DFT results

| compound | space group | system | functional | remark | result | lab value |
|---|---|---|---|---|---|---|
| cubic MoNi2Sn | Fm-3m, No. 225 | - | PBEsol | - | volume 13.9 Å³/atom | - |
| ideal beta-cristobalite germania | - | +1% biaxial strain in the (110) plane | HSE06@PBE | - | calculated band gap 4.18 eV | unstrained GeO2 (amorphous): optical gap 5.63 eV |
| FeB-type titanium monosilicide | Pnma, No. 62 | +2.4% shear strain between [010] and [100] | PBE | - | density of states within about 0.2 eV of the Fermi level 0.316 states/eV per atom; energy relative to the unstrained cell 3.935 meV/atom; shear stress 3.510 GPa | - |
| orthorhombic Mg2HgZnO4 | Amm2, No. 38 | - | PBEsol | doubtful: it includes the strain energy of another functional's geometry | formation energy -1.75 eV/atom | - |
| lithium niobite (LiNbO2) | - | -0.5% biaxial strain in the (0001) plane | HSE06@PBE | - | calculated smallest direct gap 2.417 eV | - |
| L10 iron palladium | P4/mmm, No. 123 | no spin | PBEsol | - | volume 12.3 Å³/atom | - |
| barium monoferrite (BaFe2S4) | I4/m, No. 87 | -2% uniaxial strain along [100] | PBE | - | net magnetic moment 0.00 μB/atom | - |
| hexagonal tungsten diselenide (WSe2) | P63/mmc, No. 194 | on the lattice of WS2 | HSE06@PBE | - | calculated band gap 1.03 eV | unstrained WSe2 (2H, P63/mmc): band gap 1.2 eV |
| NiIBr | - | sheet, +2% biaxial strain in its plane | PBEsol | - | calculated band gap 0.30 eV | - |
| rhombohedral La2PtSnO6 | R-3, No. 148 | - | SevenNet-0 (machine-learned potential) | - | volume 13.9 Å³/atom | - |
| trigonal CsRbSnF6 | P-3m1, No. 164 | P-3m1 order with 100% unlike pairs | SevenNet-l3i5+D3(BJ) (machine-learned potential) | - | bulk modulus 24 GPa | - |
| tetragonal Ga4Sb3Bi | P-4m2, No. 115 | - | PBE | - | lowest optical phonon at the zone centre (negative if imaginary) 36.36 cm⁻¹ | - |